Simulation summary

| compound | symmetry | system | method | remark | maximum atom-resolved spin moment [μ_B] | observed |
|---|---|---|---|---|---|---|
| ilmenite NiTiO3 | R-3 | - | r2SCAN | not the ground state | 1.627 | ordered moment 2.25 μB (ilmenite, for Ni) |
| AuBe5-type ZrNi5 | F-43m | - | PBEsol | - | 0.218 | - |
| cubic Cs2NaFeF6(110) surface | Fm-3m | 9.2 Å thick film | LDA+U | - | 4.251 | - |
| cubic FeCo | Pm-3m | - | revPBE | - | 2.651 | ordered moment 3 μB (B2, for Fe, ordered alloy, approximate value, polarised neutron diffraction) |
| hexagonal BaMnO3 | P63mc | - | PW91 | - | 2.718 | BaMnO3 (P63/mmc): ordered moment 1.31 μB (for Mn, 1.7 K, neutron powder diffraction) |
| rhombohedral CdNiO2 | R-3m | - | PBEsol | - | 1.499 | - |
| spinel CdCr2S4 | Fd-3m | - | LDA | - | 2.725 | ordered moment 3 μB (normal cubic spinel, single crystal, for Cr, 2 K, SQUID magnetometry) |
| CrSiTe3 | R-3 | sheet, 2 layers | rev-vdW-DF2 | - | 3.024 | - |
| Mn2GaAl | Pmmm | (110) surface, 13.0 Å film | r2SCAN | - | 3.575 | - |
| tetragonal NaFeAs | P4/nmm | - | TPSS | - | 1.964 | ordered moment 0.17 μB (for Fe) |
| tetragonal TiVO4(100) surface | I-4m2 | 3.8 Å thick film | r2SCAN | - | 0.685 | - |
| tetragonal ordered Ge0.5Si0.5S2 | I-4 | Ga incorporated on the Ge sublattice (GaGe), site fraction 1/5 | r2SCAN | - | 0.073 | - |
| alpha-quartz GeO2 | P3221 | neutral Ge vacancy, 27-atom cell | LDA | doubtful | 0.630 | - |
| trigonal MnP2O6 | P-31m | - | PBEsol+U | - | 4.692 | - |
| Na4MnNiCl8 | P2/m | - | revPBE | - | 4.383 | - |
| alpha-Mn2O3 | Ia-3 | - | PBEsol | - | 3.276 | Mn2O3 (Pbca): ordered moment 4.2 μB (for Mn, 2 K, neutron powder diffraction) |